DFT results

1. alpha-Al2O3, O-site N (N_{O}), 1/24 substitution: GGA-PBE substitution energy 5.5 eV
2. ZnNi2O4 [Fd-3m]: DFT-LDA net magnetic moment 0.3 μB/atom
3. Ga2AlPAs2 (010) [Imm2], 6.0 Å thin film: SCAN electron affinity 4.9 eV
4. HfTe5 [Cmcm], sheet, 1 layer: DFT-LDA work function 4.6 eV
5. Eu2SeS [P4/mmm]: GGA-PBE largest spin moment on one atom 7.044 μB
6. ScInN2 [P4/nmm], neutral Sc vacancy, 32-atom cell, from the pure elements: MACE-MPA-0 (machine-learned potential) formation energy 6.6 eV
7. B-type Sc2O3 [C2/m], (100) surface, 10.8 Å film: GGA-PBE (remark: doubtful: it includes the strain energy of another functional's geometry) surface energy 1.1 J/m2
8. Ga3AlN3P [Cm]: HSE06 hybrid DFT calculated smallest direct gap 1.009 eV
9. WC-type NbN [P-6m2]: vdW-DF density of states within about 0.2 eV of the Fermi level 0.114 states/eV per atom
10. molybdenum nitride (MoN) [P6_3/mmc]: r²SCAN+rVV10 density of states within about 0.2 eV of the Fermi level 0.362 states/eV per atom
11. WMo3Te8 [Imm2]: HSE03 (remark: doubtful: the step to a band edge, which was taken from another method's bands, may not hold here) calculated widest gap near the Fermi level 1.023 eV, calculated gap between filled and empty levels 1.023 eV
12. Ti2Ni2GeSi (100) [Pmn2_1], 7.3 Å thin film: DFT-LDA work function 4.7 eV
13. KNaH2S2 [Pm]: r2SCAN meta-GGA hole mass (harmonic mean over directions) 1.018 m_e
14. hafnium titanium nitride (HfTi5N6) [C2/m], (100) slab, 4.5 Å thin film: MACE-MPA-0 (machine-learned potential) surface energy 2.7 J/m2
15. hcp Li [P63/mmc]: PET-MAD-S 1.6 (machine-learned potential) volume 21 Å³/atom; vs lab value: volume 21.34 Å³/atom (78 K, diffraction)
16. intermetallic LiZn, film with its surfaces parallel to the (111) planes, thickness ≈ 14 Å: GGA-PBE work function 2.9 eV
17. InGa2P2As [I-4m2], Te substituting for As, 1 in 5: DFT-LDA (remark: doubtful: it includes the strain energy of another functional's geometry) substitution energy 1.0 eV
18. InBiGaAlSb4 (100) [I-4], 6.4 Å thin film: GGA-PBEsol mean distance to the nearest neighbour 2.703 Å, distance between the film's outermost nuclei 6.134 Å, shortest distance between two atoms 2.643 Å
19. molybdenum boride (MoB2), film with its surfaces parallel to the (11-20) planes, ~11 Å thick, outermost Mo replaced by W: GGA-PBEsol mean distance to the nearest neighbour 1.940 Å, height between the outermost atoms 9.215 Å, distance from a replaced site to the nearest atom of the rest of the film 2.275 Å
20. intermetallic Ta3Pb [Pm-3n]: GGA-PBE (remark: doubtful) density of states within about 0.4 eV of the Fermi level 0.910 states/eV per atom
21. intermetallic PdAuSn8 (010) [C222], 5.9 Å thin film: GGA-PBE mean distance to the nearest neighbour 2.795 Å, distance between the film's outermost nuclei 2.776 Å, shortest distance between two atoms 2.785 Å
22. AlB3N4 [P3m1]: LAK calculated smallest direct gap 5.899 eV
23. 3R-WS2 [R3m], sheet, 1 layer: DFT-LDA ionization energy 5.7 eV; vs lab value: WS2 (R3m): ionisation energy 5.74 eV (film, 1 layer)
24. intermetallic ThAg2 (11-20) [P6/mmm], 9.6 Å thin film: r2SCAN meta-GGA mean distance to the nearest neighbour 2.940 Å, distance between the film's outermost nuclei 7.387 Å, shortest distance between two atoms 2.770 Å